Computed values

Formula	Symmetry	System	Method	Remark	Result	expt.
orthorhombic ZrAu2K2Te4	C222	-	r2SCANh	-	calculated direct band gap 1.552 eV; median of the optical transition energies 4.098 eV	-
monoclinic C15H7Cl2N4O2	P21/c	at 2 GPa	rVV10	-	calculated band-gap energy 0.25 eV	-
orthorhombic Cu6Ni	Fmmm	-	r2SCAN+rVV10	-	electronic density of states near the Fermi level (within about 0.2 eV) 0.407 states/eV per atom	-
C12H32N2S9	C2	-	HSE06+D3(BJ)	-	calculated band-gap energy 3.17 eV	-
rhombohedral Zn2SbV3O8	R-3m	-	PET-OMat-S (machine-learned potential)	not the ground state	V/N 12.1 A^3/atom	-
monoclinic GaBi2SbTe6	Cm	-	rVV10	-	energy per atom referenced to the Pm-ordered phase with 30% unlike pairs -2.622 meV atom⁻¹	-
AlTi2N MAX phase	-	+1.6% uniaxial strain along [0001], other dimensions held	r2SCAN	-	calculated band-gap energy 0.00 eV	unstrained AlTi2N (MAX phase, P63/mmc): band gap = 0 eV (a metal, no gap)
orthorhombic hafnium(IV) silicate	Cmmm	+1.2% biaxial strain in the (010) plane	PBEsol	-	V/N 10.4 A^3/atom	unstrained HfSiO4 (I41/amd): volume = 10.73 Å³/atom (diffraction)